Within DFT-PBE, WZ gallium monoarsenide (P = 2 GPa) is found to have a m$_{h}$* (harmonic average over directions) of 0.069 m_0. When GaAs (F-43m) at ambient pressure is measured, the hole mass is 0.51 m_e (density-of-states).
Within rSCAN, trigonal Cd$_{2}$HgF$_{6}$ [P$\bar{3}$m1] is found to have a volume per atom of 13.5 Å³/atom.
trigonal Cd$_{5}$ZnO$_{6}$ [P$\bar{3}$m1] (biaxially strained by +4.5% in the (0001) plane) was studied in PBEsol+D3, where its strain energy E$_{s}$ equals 29.44 meV atom⁻¹ and its avg. in-plane stress (+ = tension) equals 8.325 GPa.
Within MACE-MPA-0 (machine-learned potential), cubic B$_{4}$PN$_{3}$ [P$\bar{4}$3m] is found to have a bulk elastic modulus of 222 GPa.
Within PBE+U, orthorhombic KFeBO$_{3}$ [P2$_{1}$2$_{1}$2$_{1}$] is found to have a net magnetization of 0.00 μB per atom.
monoclinic PtCu$_{5}$ [P2/m] was studied in DFT-PBE, where its mean distance between the copper site and the 12 closest atoms equals 2.619 angstrom.
Within Tersoff (force field), cubic germanium [Ia$\bar{3}$] (P = 2 GPa) is found to have a volume per atom of 20.4 Å³/atom. In experiments on Ge (Fd-3m) at ambient pressure, the volume is 22.64 Å³/atom (298 K, diffraction).
Within DFT (LDA), K2NiF4-type Sr$_{2}$HfO$_{4}$ is found to have a computed direct band gap of 3.647 eV.
orthorhombic Sc$_{2}$AlN$_{3}$ [Immm] (biaxially strained by -3% in the (001) plane) was studied in DFT (LDA), where its volume per atom equals 9.6 Å³/atom.
hexagonal diamond elemental silicon [P6$_{3}$/mmc] was studied in GW (G0W0 from PBE), where its computed direct band gap equals 1.569 eV. Experiment gives Si (Fd-3m) a smallest direct gap of 3.37 eV (0 K, at Gamma point).
Within PET-OMAD-S (machine-learned potential), rock-salt silver monochloride is found to have a v$_{L}$ (polycrystal) of 3.297 km s⁻¹, a v$_{t}$ (polycrystal) of 1.163 km s⁻¹ and a θ$_{D}$ from the mean sound velocity of 144.6 K. Experiment gives it a longitudinal speed of sound of 3.114 km/s (rock salt, 295 K, Hill average of single-crystal elastic constants, ultrasonic pulse), a transverse speed of sound of 1.206 km/s (rock salt, 300 K, Hill average of single-crystal constants, ultrasonic pulse) and a Debye temperature of 183 K (298 K, calorimetric, fitted to room-temperature data).
Within DFT-PBEsol, orthorhombic zirconium(IV) oxide [Pca2$_{1}$] (biaxially strained by +2% in the (100) plane) is found to have an a-axis lattice constant of 5.185 angstrom, a b-axis length of 5.155 angstrom, a unit cell dimension c of 5.175 angstrom, a ρ of 5.917 g cm⁻³, an average nearest-neighbour interatomic distance of 2.089 angstrom and a shortest O–X distance (X in the first shell) of 2.060 angstrom. Experimentally, ZrO2 (Pca21) has a = 5.26, b = 5.068, c = 5.077 Å (diffraction, on the paper's own axes). Experimentally, unstrained ZrO2 (phase not stated) has a density of 5.7 g/cm³ (298 K).
Hf3SiO8 [P2/m] was studied in DFT-PBE (remark: doubtful: it includes the strain energy of another functional's geometry), where its formation energy equals -3.24 eV per atom.
Within PET-OMAD-S (machine-learned potential), rhombohedral GaSbP$_{6}$ [R3m] (biaxially strained by +1% in the (0001) plane) is found to have a volume per atom of 18.9 Å³/atom.
cubic AgAlCr$_{4}$S$_{8}$ [F$\bar{4}$3m] was studied in DFT-PBE, where its ρ equals 3.848 g cm⁻³, its average nearest-neighbour interatomic distance equals 2.348 angstrom, its a-axis lattice constant equals 10.11 angstrom and its mean distance between the silver site and the 4 closest atoms equals 2.447 angstrom.
siderite (FeCO3) [R-3c] (lattice fixed to that of MnCO3) was studied in DFT-PBE, where its net magnetization equals 0.00 μB per atom.
cubic strontium diiodide [Fm$\bar{3}$m] was studied in PBE+D3(BJ), where its m$_{h}$* (harmonic average over directions) equals 0.598 m_0.
Within DFT-PBE, orthorhombic PbSi$_{3}$Ge$_{4}$ [Amm2] is found to have a volume per atom of 24.4 Å³/atom.
27R-carborundum [R3m] ([1$\bar{1}$00] axis strained uniaxially by +1%) was studied in GFN1-xTB (tight binding), where its m$_{h}$* (harmonic average over directions) equals 0.866 m_0. In the lab, unstrained SiC (4H, P63mc) shows a hole mass of 1 m_e (300 K).
Within r²SCAN+D4, orthorhombic HgSb [Pbca] is found to have a DOS within ~0.4 eV of E$_{F}$ of 0.105 states/eV per atom.
tetragonal CdHgS$_{2}$ [P$\bar{4}$m2] (strained +4.5% in shear between [110] and [001]) was studied in DFT-r2SCAN, where its strain energy E$_{s}$ equals 3.888 meV atom⁻¹ and its shear stress equals 1.080 GPa.
hexagonal zinc monoxide [P6$_{3}$mc] was studied in rigid-ion Morse (force field), where its c$_{44}$ equals 35.62 GPa, its Hill-averaged Poisson ratio equals 0.382, its v$_{L}$ (polycrystal) equals 5.922 km s⁻¹, its v$_{t}$ (polycrystal) equals 2.584 km s⁻¹ and its θ$_{D}$ from the mean sound velocity equals 383.2 K. In the lab, ZnO (hexagonal, point group 6mm, P63mc) shows a longitudinal speed of sound of 6400 m/s (single crystal, extensional mode). In the lab, ZnO (wurtzite, P63mc) shows a Poisson's ratio of 0.353 (Voigt average from measured single-crystal stiffnesses) and a transverse speed of sound of 2945 m/s. In the lab, ZnO (zincite, P63mc) shows a Debye temperature of 410 K (from elastic constants).
Within MS2, a sheet of Zr2SSe3 (on the lattice of Sn2SSe3) (remark: doubtful) is found to have an EA of 5.19 eV.
Within GFN1-xTB (tight binding), SnSi4C5 [P3m1] (+1.5% biaxial strain in the (0001) plane, other dimensions held) is found to have a m$_{h}$* (harmonic average over directions) of 1.182 m_0, a strain energy E$_{s}$ of 8.252 meV atom⁻¹ and an avg. in-plane stress (+ = tension) of 7.310 GPa.